CuTcPa2 in Fm-3m, #225 by r2SCAN -> V/N 20 Å³/atom
Al6Zn2Pd9La2 in R-3m, #166 by PBE -> V/N 17 Å³/atom
Bi2Ge2Te5 in P3m1, #156 by r²SCAN+D4 -> V/N 32 Å³/atom
TlLiSe in P6_3/mmc, #194 by r²SCAN+rVV10 -> V/N 25 Å³/atom
CrF4 in I41md by r2SCAN -> V/N 12 Å³/atom [experiment: CrF4 (C2/c): volume 12.42 Å³/atom (diffraction)]
Cs5AgSn4 in I-4m2 by PBE -> V/N 64 Å³/atom
Sn2Tl2Te3 in I2_13, #199 by r²SCAN+rVV10 -> V/N 34 Å³/atom
(C2H8N)2(Br2)Br2 in C2/m, #12 by r²SCAN+D4 -> V/N 13 Å³/atom
Nb3SnS6 in P6_322, #182 by r2SCAN -> V/N 21 Å³/atom
WMnCdI7 in C2/m, #12 by r²SCAN+U+rVV10 -> V/N 37 Å³/atom
Ni5Eu in P6/mmm, #191 by PBE -> V/N 14 Å³/atom [experiment: volume 13.73 Å³/atom (diffraction)]
SnHgCs2 in P6_3/mmc, #194 by r2SCAN -> V/N 45 Å³/atom
Pd2CsP2 in Pnma, #62, spin-restricted by r²SCAN+rVV10 -> V/N 24 Å³/atom
IrFe2 in Cmcm, #63 by r2SCAN -> V/N 13 Å³/atom
In2Eu in P-3m1, #164 by PBE -> V/N 29 Å³/atom [experiment: In2Eu (P63/mmc): volume 28.11 Å³/atom (diffraction)]
V2AcCaO6 in Imm2, #44 by r2SCAN -> V/N 12 Å³/atom
RuAg2AsO6 in P1, #1 by r2SCAN -> V/N 12 Å³/atom
Cr2Mn3S8 in Imm2, #44 by r2SCAN -> V/N 19 Å³/atom
Mo4WB3 in I4/mcm, #140 by PBE -> V/N 12 Å³/atom
ScKRb2F6 in I4/m, #87 by r2SCAN -> V/N 18 Å³/atom [experiment: volume 18.27 Å³/atom (240 K, diffraction)]
Ag4GeS4 in P-42_1c, #114 by PBE -> V/N 20 Å³/atom
UOI in P4/nmm by r²SCAN+D4 -> V/N 25 Å³/atom
GdOCl in P4/nmm, #129 by r2SCAN -> V/N 17 Å³/atom
K3FeO4 in P21/m by r2SCAN -> V/N 18 Å³/atom [experiment: K3FeO4 (Pnma): volume 17.15 Å³/atom (diffraction)]
Bi2GeTe4 in R-3m, #166 by r²SCAN+rVV10 -> V/N 32 Å³/atom [experiment: volume 29.61 Å³/atom (diffraction)]
LaLiAs in P6_3/mmc, #194 by r2SCAN -> V/N 22 Å³/atom
ThLiGeF7 in P1, #1 by r2SCAN -> V/N 15 Å³/atom
Al2Be11C7 in R3m, #160 by r2SCAN -> V/N 8 Å³/atom
RbCoF4 in P4/mbm by r2SCAN -> V/N 15 Å³/atom
TiLi4S4 in Fmm2, #42, spin-restricted by r²SCAN+rVV10 -> V/N 19 Å³/atom
PdNb3B6 in Amm2, #38 by r2SCAN -> V/N 10 Å³/atom
MnCuKS2 in Imma, #74 by PBE -> V/N 20 Å³/atom